* IrPt4Ni3Si4 (Pm): PBEsol calculated energy band gap 0.00 eV
* AgBr4 (C2/m): PBEsol+D3 (remark: doubtful) DOS within ~0.2 eV of EF 0.527 states/eV per atom
* Sr2NbN3 (C2/c): PBEsol V/N 17.3 Å³/atom
* CuSbN2 (I-42d): PET-OMAD-S (machine-learned potential) (remark: without LO-TO splitting) highest phonon wavenumber at q = 0 (without LO–TO splitting) 591 1/cm
* KAt (P63/mmc): DSH calculated Eg^dir 5.723 eV
* GaAl4N5 (I4/m), uniaxial strain ε = -4.5% along [100]: HSE06+BSE 589 nm refractive index with excitonic contributions included 2.398
* PbSn4S5 (R-3m), uniaxial strain ε = +2.4% along [0001]: mBEEF V/N 25.3 Å³/atom
* TiSiGe (P2/c), -4.5% biaxial strain in the (010) plane: r2SCAN unit-cell parameter a 4.656 Å, b-axis lattice constant 8.784 Å, lattice parameter c 4.652 Å, calculated density 5.961 g/cm^3, average nearest-neighbor distance ⟨dNN⟩ 2.536 Å, minimum distance from Ti to its nearest neighbors 2.542 Å
* AuScO2 (R-3m): SevenNet-l3i5+D3(BJ) (machine-learned potential) polycrystalline shear modulus in the Voigt-Reuss-Hill approximation 34.03 GPa, Hill-averaged Young's modulus 94.34 GPa, c11 176.7 GPa, c12 79.92 GPa, c13 121.5 GPa, c33 332.8 GPa
* Ba2ZnAsBi (Cmc21): MACE-MPA-0 (machine-learned potential) B0 25 GPa
* V3Ni4 (I4/mmm): MACE-MPA-0 (machine-learned potential) formation energy per atom -0.15 eV/atom
* PtNi4Al5 (P4/m), -3% equibiaxial strain in (001): rMS-RPBEl DOS within ~0.2 eV of EF 0.392 states/eV per atom
* MnSb (Cmcm): PBEsol V/N 18.8 Å³/atom; vs expt.: MnSb (P63/mmc): volume = 21.57 Å³/atom (diffraction)
* Ta4ReTe10 (Cm), +2% biaxial strain in the (001) plane: r2SCAN DOS within ~0.4 eV of EF 0.480 states/eV per atom
* V8MnAu2Al (Pmmm): PBE maximum site-projected spin moment 2.730 Bohr magnetons
* CoIrNiSi6 (P3m1): vdW-DF-cx DOS within ~0.2 eV of EF 0.240 states/eV per atom
* ZrSnS3Se (Cm): rev-vdW-DF2 DOS within ~0.4 eV of EF 0.190 states/eV per atom
* Hg2ZnTe3 (P-3m1): PBEsol (remark: doubtful) DOS within ~0.2 eV of EF 0.481 states/eV per atom
* Rb2SnSe2O8 (R-3m): DSH calculated energy band gap 6.00 eV
* Hf4ZrSe8Te2 (P3m1), P = 4 GPa: r2SCAN+rVV10 unit-cell parameter a 3.723 Å, lattice parameter c 30.02 Å, calculated density 7.795 g/cm^3, average nearest-neighbor distance ⟨dNN⟩ 2.672 Å, minimum distance from Hf to its nearest neighbors 2.624 Å, longest center-to-vertex distance in the Hf coordination polyhedron 2.846 Å
* Sc6AlGaO2 (Fmmm): r2SCAN DOS within ~0.2 eV of EF 0.527 states/eV per atom
* Ga5AlAs2Sb4 (C2), at the lattice parameters of Ga5AlP2Sb4: HSE06 calculated energy band gap 1.24 eV
* Cu3Sb (P63/mmc): SG4 V/N 14.2 Å³/atom
* LiN3 (R-3m), +2.25% shear deformation between [0001] and [1-100]: PBEsol total (electronic + ionic) dielectric constant 9.0
* NpS (Fm-3m): PET-OMat-S (machine-learned potential) B0 84 GPa
* HfTaW2Si4 (Pmmm): HSE06 DOS within ~0.2 eV of EF 0.423 states/eV per atom
* AsOF (Cc), (100) in-plane biaxial strain of +3%, no out-of-plane cell relaxation: HSE06+D3 average nearest-neighbor distance ⟨dNN⟩ 1.773 Å, minimum distance from F to its nearest neighbors 1.778 Å, longest center-to-vertex distance in the F coordination polyhedron 1.778 Å
* Ti3VRu4 (P4/mmm): AM05 (remark: doubtful: it includes the strain energy of another functional's geometry) formation energy per atom -0.59 eV/atom
* Ta4Mo3 (C2/m): EAM (force field) polycrystalline shear modulus in the Voigt-Reuss-Hill approximation 86.10 GPa, Hill-averaged Young's modulus 228.0 GPa, Poisson's ratio from the Hill-averaged bulk and shear moduli 0.324, longitudinal wave speed cL in a polycrystal 4.827 km/s, aggregate shear-wave velocity VS 2.463 km/s, elastic-constant Debye temperature TD 320.1 K
* MoCo3 (P-6m2): rVV10 V/N 12.4 Å³/atom; vs expt.: MoCo3 (P63/mmc): volume = 11.69 Å³/atom (diffraction)
* WN (P63mc): LDA (VWN) (remark: doubtful: it includes the strain energy of another functional's geometry) energy relative to the Pnma phase 189.4 meV per atom
* SbCl5 (P63/mmc): r2SCAN (remark: doubtful) hole effective mass (harmonic mean over directions) 4.594 m0